DFT results

Calculations on HfZr2S6 (P-3m1) with DFT (LDA) yield a lattice parameter along the a axis of 4.661 angstrom, a c of 8.604 angstrom, a crystallographic density Dx of 5.675 g/cc, a mean nearest-neighbour (NN) spacing of 2.518 angstrom and a smallest interatomic separation of 2.494 angstrom.
With DFT-PBE, we obtain for Si substituting for N (site 2 of 4) in In2Ga2N2AsP (Pm) (1 in 6) a lattice parameter along the a axis of 6.346 angstrom, a unit-cell parameter b of 11.43 angstrom, a c of 6.580 angstrom, an average distance from the dopant atom to the nearest neighboring atom of 2.367 angstrom and an atomic volume change ΔΩ/Ω0 of 4.752 %.
Calculations on Mn₃Fe₄ (R3̄m) with DFT-PBEsol yield a lattice parameter along the a axis of 3.934 angstrom, a c of 16.80 angstrom, a crystallographic density Dx of 8.592 g/cc, a mean nearest-neighbour (NN) spacing of 2.388 angstrom and a smallest interatomic separation of 2.357 angstrom.
Calculations on Fe2CoPd (P4/mmm) with DFT-PBEsol yield a lattice parameter along the a axis of 2.702 angstrom, a c of 6.689 angstrom, a crystallographic density Dx of 9.422 g/cc, a mean nearest-neighbour (NN) spacing of 2.486 angstrom and a smallest interatomic separation of 2.431 angstrom.
With DFT-PBE, we obtain for TaTi2C3 (Immm) a lattice parameter along the a axis of 3.103 angstrom, a unit-cell parameter b of 4.392 angstrom, a c of 9.303 angstrom, a crystallographic density Dx of 8.192 g/cc, a mean nearest-neighbour (NN) spacing of 2.182 angstrom and a smallest interatomic separation of 2.174 angstrom.
Calculations on a C-for-N substitution (next to 4 Sc and 2 Y) in YSc₂N₃ (Cmcm) (8.33% C-doped) with DFT-PBE yield a lattice parameter along the a axis of 4.675 angstrom, a unit-cell parameter b of 13.97 angstrom, a c of 4.691 angstrom, an average of the 6 shortest interatomic distances from the doping site of 2.360 angstrom and an atomic volume change ΔΩ/Ω0 of 0.931 %.
Measurements on ZrO2 (P21/c) find a = 5.145, b = 5.208 Å (monoclinic (baddeleyite), on the paper's own axes). Calculations on monoclinic ZrO₂ (P2₁/c) with DFT-PBE yield a lattice parameter along the a axis of 5.191 angstrom, a unit-cell parameter b of 5.245 angstrom and a c of 5.379 angstrom.
With DFT-r2SCAN, we obtain for Ba4Se3S5 (P1) a lattice parameter along the a axis of 4.861 angstrom, a unit-cell parameter b of 9.201 angstrom and a c of 9.560 angstrom.
Calculations on Cd₆SSe₅ (Cm) with DFT-r2SCAN yield a lattice parameter along the a axis of 22.41 angstrom, a unit-cell parameter b of 4.314 angstrom and a c of 7.032 angstrom.
With DFT-PBE, we obtain for a W-for-Hf substitution (site 1 of 2) in Hf₄ZrC₅ (R3̄m) (25% W-doped) a lattice parameter along the a axis of 3.250 angstrom, a c of 39.85 angstrom, an average of the 6 shortest interatomic distances from the doping site of 2.227 angstrom and an atomic volume change ΔΩ/Ω0 of -3.970 %.
With DFT-r2SCAN, we obtain for cubic perovskite RbMgF3 (Pm-3m) a lattice parameter along the a axis of 4.060 angstrom.
With PBE+D3(BJ), we obtain for a Zn-for-Ga substitution (site 7 of 8) in Ga₈Te₄Se₃S (P3m1) (12.5% Zn-doped) a lattice parameter along the a axis of 3.909 angstrom and an atomic volume change ΔΩ/Ω0 of -1.421 %.